Calculated properties

MACE-MPA-0 (machine-learned potential) run on CuAlO2 (P4mm, no. 99) finished: lowest optical phonon frequency at Γ (imaginary shown as negative) = -262.4 cm-1
DFT-r2SCAN run on PdSb2 (Pa-3) (remark: without LO-TO splitting) finished: ω_max(Γ) = 189 cm-1
DFT-PBEsol run on ordered Ge0.625Si0.375 (Pmm2, no. 25), uniaxial strain ε = -1.5% along [100] finished: volume per atom = 22 A^3/atom
SevenNet-0 (machine-learned potential) run on In4PAsSb2 (Aem2, no. 39) finished: bulk modulus = 41 GPa
DFT-PBE run on Ag3Cu3Al2 (R-3m, no. 166) (remark: doubtful: it includes the strain energy of another functional's geometry) finished: heat of formation = 0.0 eV atom⁻¹
DFT-HSE06 run on marcasite FeS2, biaxial ε∥ = -2%, (001) plane finished: calculated energy band gap = 2.2 eV
DFT (LDA) run on CoRuCuAl (I-4m2, no. 119), fixed CoNiCuAl cell finished: density of states within about 0.2 eV of the Fermi energy = 1.050 states/eV per atom, average band velocity magnitude at EF = 2.093 10⁵ m/s, degree of spin polarisation around EF = -27.05 %, maximum local spin moment = 0.643 Bohr magnetons
PET-OMat-S+D3(BJ) (machine-learned potential) run on Si2N2O (Cmc21) finished: volume per atom = 12 A^3/atom; vs expt.: volume 11.81 Å³/atom (diffraction)
HSE03 run on SnGaSbTe4, sheet (remark: doubtful: the step to a band edge, which was taken from another method's bands, may not hold here) finished: calculated energy band gap = 0.0 eV
DFT-r2SCAN run on CsLiZnF4 (P4/mmm, no. 123), at 4 gigapascals finished: lattice parameter along the a axis = 3.964 Å, c = 6.596 Å, mass density = 4.505 g cm⁻³, average nearest-neighbor distance ⟨dNN⟩ = 2.122 Å, minimum distance from F to its nearest neighbors = 1.929 Å, maximum first-shell bond length around fluorine = 1.982 Å
PET-OMAD-S (machine-learned potential) run on HfTa2NbC4 (P2/m, no. 10), +1.5% [010]/[001] shear strain (remark: doubtful: a label or description may not fit the structure that was computed) finished: strain energy = 1.254 meV/atom, shear stress σs = 2.389 GPa
DFT (LDA) run on WO3 (Pm-3m), -3% biaxial strain in the (110) plane, other dimensions held finished: calculated energy band gap = 0.5 eV; vs expt.: unstrained WO3 (monoclinic, P21/c): band gap 2.8 eV